Crystal & Space group & System & Method & Remark & Volume [A^3/atom] & lab value \\
\hline
tetragonal NiMo$_{8}$ & I4/mmm & - & SG4 & - & 14.9 & - \\
CrMnIrNi & Pmmm & - & DFT (r2SCAN) & not the ground state; doubtful & 11.6 & - \\
tetragonal BaSrCo$_{4}$P$_{8}$ & P4/mmm & biaxial ε$_{∥}$ = +3%, (001) plane & DFT (r2SCAN) & - & 17.5 & - \\
orthorhombic Ba$_{2}$SnSTe$_{2}$Se & Immm & - & DFT (PBEsol) & - & 32.6 & - \\
Zr4ZnCdN & P-1 & - & DFT (PBEsol) & - & 18.1 & - \\
orthorhombic Au$_{6}$Ni$_{5}$ & Immm & - & DFT (PBEsol) & doubtful: it relaxed to a cell whose proportions differ from the given one's by over 8% & 14.4 & - \\
trigonal Fe$_{2}$In$_{3}$ & P-3m1 & biaxial ε$_{∥}$ = +2%, (0001) plane & PET-OMat-S (machine-learned potential) & - & 20.1 & - \\
C28H26N4S4 & P-1 & at 1.5 GPa & HSE06+D3(BJ) & - & 9.3 & C28H26N4S4 (P-1) at ambient pressure: volume 10.55 Å³/atom (133 K, diffraction) \\